First-principles data

Task: estimate the HISS result for a (101̄0)-oriented surface of cadmium zinc selenide Cd₂ZnSe₃ (space group P31m) (d_slab = 12.6 Å).
Answer: calculated E_g (direct) 2.727 eV
When bulk Cd2ZnSe3 (alloy, P63mc) is measured, the band gap is 1.99 eV (295 K, photoluminescence).

Task: estimate the DFT (r2SCAN) result for the gallium aluminum antimonide Ga₂Al₃Sb₅ (space group I4̄m2).
Answer: cell parameter a 4.360 angstrom and length of lattice vector c 30.74 angstrom

Task: estimate the MACE-MPA-0 (machine-learned potential) result for Ge₄Se₅O₃ (space group P1).
Answer: E_f -0.7 eV per atom

Q: What does DFT (LDA) give for Al4AsSb3 (space group P3m1) (remark: doubtful: the gap is so narrow that the bands may be inverted)?
A: The hole conductivity effective mass (directional harmonic mean) is 0.181 m₀.

Task: estimate the MS0 result for the magnesium silver gold oxide Mg₂AgAuO₄ (space group Cmmm).
Answer: density of states within about 0.4 eV of the Fermi energy 0.280 states/eV per atom and ΔH_mix relative to MgAgO₂ (Cmmm) and MgAuO₂ (Cmmm) 7.012 meV per atom

Q: What does hybrid DFT (HSE06) give for the cesium mercury fluoride Cs₂HgF₄ (space group I4/mmm)?
A: The atomic volume is 23 Å^3/atom.

Q: What does r2SCAN0 give for the strontium tantalum oxide SrTa₄O₁₁ (space group P6₃22)?
A: The calculated largest energy gap near the Fermi level is 6.177 eV and the calculated electronic gap between occupied and empty levels is 6.177 eV.

Task: estimate the DFT-PBEsol result for the (110) surface of V4Fe5Ga (space group P4/mmm) (6.0 Å film).
Answer: density of states within about 0.2 eV of the Fermi energy 0.879 states/eV per atom, spin polarization around the Fermi energy -11.68 % and maximum local spin moment 0.269 μB